When Sb₂Se in C2/m, no. 12 is calculated with r2SCAN+rVV10, the atomic volume is 28.6 Å3/atom.
When BaRh₃BAs in Cmcm, no. 63 is calculated with r2SCAN, the atomic volume is 17.8 Å3/atom.
When MgTi₂O₅ in C2/c, no. 15 is calculated with r2SCAN, the atomic volume is 10.5 Å3/atom. Measurements on MgTi2O5 (Cmcm) find a volume of 11.37 Å³/atom (diffraction).
When Sr₂CrPt₃As₄ in P4̄m2, no. 115 is calculated with r2SCAN, the atomic volume is 20.0 Å3/atom.
When Rb5OBr in C2/c is calculated with r2SCAN+rVV10, the atomic volume is 51.1 Å3/atom.
When TaNb2V in P4/mmm is calculated with r2SCAN, the atomic volume is 17.2 Å3/atom.
When La₆Au₂C in P2₁/c, no. 14 is calculated with r2SCAN, the atomic volume is 30.2 Å3/atom.
When Y₆Mg₅Ga in Cmmm, no. 65 is calculated with r2SCAN, the atomic volume is 26.7 Å3/atom.
We ran r2SCAN on La₆IrAg₅ in Cmmm, no. 65 and found that its atomic volume is 26.8 Å3/atom.
We ran r2SCAN on CeZr₂GeO₈ in I4̄2m, no. 121 and found that its atomic volume is 11.8 Å3/atom.
We ran r2SCAN+rVV10 on C20H32CdN4O6S2 in P-1 and found that its atomic volume is 8.6 Å3/atom.
We ran r2SCAN on NiPd₂Al₃ in P4/mmm, no. 123 and found that its atomic volume is 13.4 Å3/atom.
We ran r2SCAN on Sr₂MgPt₂ in Immm, no. 71 and found that its atomic volume is 24.7 Å3/atom.
When LuF₃ in P3̄m1, no. 164 is calculated with r2SCAN, the atomic volume is 13.8 Å3/atom.
We ran r2SCAN+rVV10 on K2AgIrBr6 in R-3 and found that its atomic volume is 27.9 Å3/atom.
We ran r2SCAN on Sc₂Rh₅GeB₂ in P4/mbm, no. 127 and found that its atomic volume is 13.1 Å3/atom.